DFT results

With r²SCAN, we obtain for V$_{3}$Mo (Fm$\bar{3}$m) a cell volume per atom of 13.8 Å3/atom.
Calculations on Pt3Zn (I4/mmm) (on the lattice of Ir3Zn) with GGA-PBEsol yield a c-axis resistivity–mean free path product of 13.46 10⁻¹⁶ Ω m².
Calculations on GaAl$_{2}$B$_{2}$N$_{5}$ (R3m) with GGA-PBEsol yield an electron effective mass m* of 0.41 mₑ.
Calculations on Ga$_{4}$AlN$_{4}$P (R3m) with GGA-PBEsol yield a cell volume per atom of 12.7 Å3/atom.
With r²SCAN, we obtain for NiAs-type TiAs (P63/mmc) (at 6 GPa) a relative volume change of -4.350 %.
Calculations on TiFeNiAl (F$\bar{4}$3m) (biaxially strained by +1.5% in the (001) plane) with GGA-PBEsol yield a DOS within ~0.2 eV of E$_{F}$ of 0.795 states/eV per atom, a ⟨v$_{F}$⟩ of 2.752 10⁵ m/s, a largest local magnetic moment (spin contribution) of 0.083 μ_B, an energy relative to the unstrained structure of 2.955 meV per atom and an average in-plane stress (tensile positive) of 2.874 GPa.
Calculations on N$_{2}$S$_{3}$O$_{2}$ (C2/c) (at a pressure of 6 GPa) with HSE06+D3(BJ) yield a cell volume per atom of 13.4 Å3/atom.
Calculations on Sn$_{4}$Se$_{7}$S (R3m) with SCAN+rVV10 yield a cell volume per atom of 26.4 Å3/atom.
With r²SCAN+SOC, we obtain for CaAgCuSi$_{2}$ (I$\bar{4}$m2) (at a pressure of 3 GPa) a cell volume per atom of 17.0 Å3/atom.
With r²SCAN, we obtain for YZrInAl (P4mm) a ΔH$_{f}$ of -0.40 eV atom⁻¹.
Calculations on KLuO$_{2}$ (P6$_{3}$/mmc) with LDA yield a static dielectric constant ε$_{0}$ of 13.6.
Calculations on Ca$_{2}$MgCo$_{2}$ (Immm) with GGA-PBEsol yield a cell volume per atom of 19.9 Å3/atom.
Calculations on BaLaPd2P2 (P-3m1) with PET-OMat-S (machine-learned potential) yield a bulk modulus B$_{0}$ of 77 GPa.
With GGA-PBEsol, we obtain for BaAg$_{2}$Ga$_{3}$ (P6/mmm) (remark: doubtful) a DOS within ~0.2 eV of E$_{F}$ of 0.394 states/eV per atom.
With GGA-PBEsol, we obtain for antiperovskite Ti$_{3}$InN (biaxially strained by +2% in the (001) plane) an energy relative to the unstrained structure of 4.499 meV per atom and an average in-plane stress (tensile positive) of 3.112 GPa.
With HSE, we obtain for LuY$_{4}$ (I4/m) a calculated bandgap energy of 0.00 eV.
Calculations on KRhSe$_{2}$ (R3m) with PET-OMAD-S (machine-learned potential) yield a ΔH$_{f}$ of -0.72 eV atom⁻¹.
With r²SCAN, we obtain for SrAu$_{2}$AgAl$_{2}$ (P$\bar{3}$m1) a ΔH$_{f}$ of -0.56 eV atom⁻¹.
With PET-OMAD-S (machine-learned potential), we obtain for RbBaSb (F$\bar{4}$3m) a G$_{Hill}$ of 6.04 GPa, a Hill-averaged Young's modulus of 16.48 GPa, a C$_{11}$ of 31.85 GPa, a C$_{12}$ of 14.45 GPa, a C$_{44}$ of 4.71 GPa and a Poisson's ratio (Voigt–Reuss–Hill average) of 0.364.
With r²SCAN, we obtain for Mg$_{2}$HgZnTe$_{4}$ (Pmm2) a lowest Γ-point phonon frequency excluding acoustic modes (imaginary reported as negative) of 26.10 cm^-1.
With LDA, we obtain for HfIrCuIn (F-43m) a calculated bandgap energy of 0.00 eV.
Calculations on CaCoSn (P4/nmm) with r²SCAN+rVV10 yield a net magnetization of 0.54 μ_B/atom.
Calculations on Cd$_{3}$SnTe$_{4}$ (I$\bar{4}$2m) with r²SCAN yield a direction-averaged hole mass m$_{h}$ (harmonic mean) of 0.631 mₑ.
With r²SCAN-L, we obtain for rock-salt CaO (Fm-3m) (+5.4% shear strain between [110] and [001]) a calculated bandgap energy of 3.76 eV. In experiments on unstrained CaO (Fm-3m), the band gap is 7.0 eV.
With r²SCAN, we obtain for LiHgBiF6 (P3) (-0.5% uniaxial strain along [0001]) a unit-cell parameter a of 5.801 Å, a cell length c of 3.772 Å, a D$_{calc}$ of 8.014 g cm⁻³, a mean nearest-neighbour (NN) spacing of 2.176 Å, a shortest F–neighbor distance in the first coordination shell of 2.096 Å and a maximum distance from F to its first-shell neighbors of 2.469 Å.
With r²SCAN, we obtain for MgAc$_{2}$O$_{4}$ (I4/mmm) (remark: without LO-TO splitting) a highest Γ-point phonon frequency of 656 cm^-1.
With r²SCAN, we obtain for Cu$_{2}$GeSSe$_{2}$ (Cmc2$_{1}$) a lowest Γ-point phonon frequency excluding acoustic modes (imaginary reported as negative) of 53.62 cm^-1.
Calculations on Mo$_{2}$SSe$_{2}$Te (P3m1) (lattice parameters set to Hf$_{2}$SSe$_{2}$Te values) with rVV10 yield a lowest Γ-point phonon frequency excluding acoustic modes (imaginary reported as negative) of 11.79 cm^-1.
Calculations on Ta$_{3}$Ni (Pm$\bar{3}$n) with SevenNet-l3i5 (machine-learned potential) yield a cell volume per atom of 16.7 Å3/atom.
With HSE, we obtain for HfRuIrTl (F$\bar{4}$3m) (lattice parameters set to HfRuIrAl values) a DOS within ~0.2 eV of E$_{F}$ of 0.073 states/eV per atom.
Calculations on BaY$_{2}$O$_{4}$ (barium yttrium oxide) (Fd$\bar{3}$m) (biaxially strained by +1.5% in the (110) plane) with GGA-PBEsol yield an energy relative to the unstrained structure of 3.821 meV per atom and an average in-plane stress (tensile positive) of 2.547 GPa.
With GGA-PBEsol, we obtain for Ti$_{5}$Cu$_{3}$ (P4/mmm) a bulk modulus B$_{0}$ of 137 GPa.